First-principles data

| compound | symmetry | case | functional | result | experimental value |
|---|---|---|---|---|---|
| HfO5W | C2, No. 5 | - | DFT (PBEsol) | electron effective mass 1.97 m₀ | - |
| InSSeTl | P4/mmm, No. 123 | - | DFT (PBE) | cell length a 4.179 Å; lattice constant c 5.851 Å; density 6.990 g/cm³; average nearest-neighbour interatomic distance 2.925 Å; shortest Se–neighbor distance in the first coordination shell 2.925 Å; longest Se–neighbour distance in the first coordination sphere 2.955 Å | - |
| AsLi2O6Ta | R-3, No. 148 | - | PBE+U | electron effective mass 0.67 m₀ | - |
| cubic strontium titanium trioxide | - | - | HSE06 hybrid DFT | calculated band-gap energy 3.4 eV | band gap 3.2 eV (298 K) |
| Ti3Nb2N5 | Immm | +2% biaxial strain in the (001) plane | DFT (PBEsol) | average DOS within approximately ±0.2 eV of the Fermi level 0.462 states/eV per atom; average in-plane stress (tensile positive) 10.52 GPa | - |
| La5O9Y | P3m1, No. 156 | - | SevenNet-l3i5 (machine-learned potential) | enthalpy of formation -3.4 eV/atom | - |
| copper(II) sulphide | P42/mmc, No. 131 | at p = 10 GPa | PET-MAD-S 1.6 (machine-learned potential) | average volume per atom 16 Å³/atom | CuS (P63/mmc) at ambient pressure: volume 17.01 Å³/atom (diffraction) |
| GeSiN2O | Cm | - | DFT (PBE) | average volume per atom 13 Å³/atom | - |
| ZrCo2H4 | I41/a | on the lattice of ZrV2H4 | DFT (PBE) | average DOS within approximately ±0.4 eV of the Fermi level 0.582 states/eV per atom; spin polarization ratio near the Fermi energy -50.06 %; highest spin magnetic moment among all atomic sites 1.258 μ_B | - |
| zirconium(IV) oxide | Pca21, No. 29 | - | DFT-LDA | average volume per atom 11 Å³/atom | volume 11.28 Å³/atom (diffraction) |
| B-Nb2O5 | C2/c | +1.6% uniaxial strain along [010], other dimensions held | DFT (PBE) | hole conductivity effective mass (directional harmonic mean) 2.950 m₀ | - |
| Ga4P3As | Cm | - | PBE+D3(BJ) | calculated band-gap energy 1.4 eV | GaP0.75As0.25 (alloy, F-43m): band gap 2.12 eV (300 K, indirect, single-crystal epitaxial film, optical measurement) |
| O6Pb2ScTa | Amm2, No. 38 | ε_biax = +1.2% in the (010) plane | DFT (PBEsol) | average volume per atom 14 Å³/atom | - |
| SiGe | P63/mmc | - | DFT (PBE) | average DOS within approximately ±0.2 eV of the Fermi level 0.371 states/eV per atom; ΔE relative to Cm 334.9 meV per atom | - |
| BrCl5Cs2Sr2 | I4/mmm, No. 139 | - | SevenNet-0 (machine-learned potential) | average volume per atom 39 Å³/atom | - |
| BaGeNi2Sn | I4mm, No. 107 | - | WC | average DOS within approximately ±0.2 eV of the Fermi level 0.673 states/eV per atom | - |